* CsF5 (Imm2): r2SCAN meta-GGA magnetization M 0.00 μB per atom
* Tl2ZrF6 (No. 164), gap: HSE06, wavelength: 180, thickness: 500: an independent-particle absorption spectrum (r2SCAN+rVV10, shifted to HSE06's gap) calculated offset of the absorption edge above Eg 0.26 eV, spread in the absorption edge across light polarizations 0.20 eV, abs. coeff. (180 nm) 67.01 per μm, photovoltaic efficiency limit for an absorber thickness of 500 nm 0.0 %, refractive index n (λ = 180 nm) 2.42, birefringence at 180 nm 0.087
* KCuCdS2 (No. 119): r2SCAN meta-GGA (remark: without LO-TO splitting) maximum zone-center phonon frequency (no LO-TO splitting) 272 cm-1
* TlNbO3 (No. 148): r2SCAN+U+rVV10 largest principal effective mass of holes 1.35 m_e, hole DOS mass 0.78 m_e, splitting between the top two valence bands at the VBM 1.88 eV, closest approach in energy of the top valence band to the next lower band around the VBM 1.73 eV
* Cs2LiFeCl6 (Fm-3m): r2SCAN+rVV10 E_form -1.90 eV per atom
* AgTi4S8 (No. 10): r2SCAN+rVV10 average volume per atom 19.0 Å3/atom
* SrPb2As2 (No. 166): r2SCAN+rVV10 min ω_opt(Γ) 45 cm-1, highest Γ-point phonon frequency without LO–TO splitting 181 cm-1
* CsRbS (No. 62): the Bethe-Salpeter equation (on r2SCAN's bands) S1 exciton binding energy (BSE) 0.376 eV, energy of the first bright exciton relative to the lowest singlet exciton 187 meV
* TlFeSe2 (No. 122): r2SCAN meta-GGA density 6.14 g/cm³, cohesive energy per atom 3.38 eV per atom
* Na2Ca5I12 (No. 2): r2SCAN meta-GGA optical dielectric constant calculated with r2SCAN 3.32
* Rh4Si3P (No. 146): r2SCAN meta-GGA magnetization M 0.00 μB per atom
* CaPbO3 (No. 46): r2SCAN meta-GGA density 7.03 g/cm³, cohesive energy per atom 4.59 eV per atom
* Li2CaC6P (No. 160): r2SCAN+rVV10, for the best-conducting or the mean polarisation lowest plasmon resonance energy (max-conductivity or avg. polarization) 1.85 eV
* Pt2HfAl (No. 194): GGA-PBEsol logarithmic average phonon frequency ω_log 15.4 meV, electron–phonon coupling constant times mean square phonon energy 131 meV²
* Na2LiGa3Te6 (No. 122): an optimally tuned hybrid with spin-orbit coupling calculated band gap Eg 2.76 eV
* B2O3 (No. 220): r2SCAN meta-GGA density 3.14 g/cm³, energy above the convex hull of competing phases 105 meV atom⁻¹, cohesive energy per atom 6.62 eV per atom; vs measured: B2O3 (amorphous): density = 1.843 g/cm³; B2O3 (phase not stated): cohesive energy = 748.81 kcal/mol (single crystal, 0 K)
* CsClF2 (No. 166): HSE06 hybrid DFT energy above the convex hull of competing phases 10 meV atom⁻¹
* BaAu2P4 (Fddd): r2SCAN+rVV10 density 6.86 g/cm³, energy above the convex hull of competing phases -31 meV atom⁻¹, cohesive energy per atom 4.00 eV per atom
* Na2Ge2Si2O7 (No. 147): r2SCAN+rVV10 calculated band gap Eg 3.38 eV
* ScGaCl4 (No. 13): r2SCAN+D4 average volume per atom 26.9 Å3/atom
* Ca2CdAs2 (Cmc21): r2SCAN, of the electrons alone, at long wavelengths optical birefringence 0.093, index of refraction 3.040
* NaNO3 (Ama2): r2SCAN meta-GGA static dielectric constant 7.1; vs measured: NaNO3 (R-3c): static permittivity = 5.18 (polycrystal, solidified from the melt)
* Ni4Be2H (No. 123): r2SCAN meta-GGA r2SCAN resistivity of a square wire of width 8 nm at 300 K 18.1 micro-ohm cm
* MnPtGe (No. 189): r2SCAN meta-GGA (remark: the magnetic order is undecided) largest atom-resolved magnetic moment 3.97 Bohr magnetons, magnetization 0.00 T, spin polarization ratio at the Fermi energy (absolute value) 0.0 %, lowest energy among non-FM spin configurations, referenced to FM -2 meV per magnetic atom; vs measured: MnPtGe (P-62c): saturation moment per atom = 1.1 μB (powder, 1.8 K, SQUID magnetometry)
* K3TaSe4 (I-43m): HSE06 hybrid DFT calculated direct gap Eg^dir 2.82 eV
* RbMg4Sb3 (No. 123): r2SCAN+rVV10 average volume per atom 30.7 Å3/atom
* Sc2TlN (No. 194): phonons alone in r2SCAN, at 300 K electron MFP at 300 K from r²SCAN 6.8 nm
* Sr2ScTaO6 (No. 87): r2SCAN meta-GGA density 6.30 g/cm³, energy above the convex hull of competing phases -73 meV atom⁻¹, cohesive energy per atom 6.76 eV per atom
* CsCl-type TlBr (Pm-3m): G0W0 with spin-orbit coupling calculated band gap Eg 2.64 eV; vs measured: band gap = 2.68 eV (cubic, 298 K)
* In2ONCl (No. 166): HSE06 hybrid DFT calculated band gap Eg 1.52 eV
* Cs2PtTe2 (No. 71): DD-r2SCANH with spin-orbit coupling Eg^dir − Eg (DD-r2SCANH) 0.56 eV
* VH (No. 66): r2SCAN meta-GGA magnetization M 0.00 μB per atom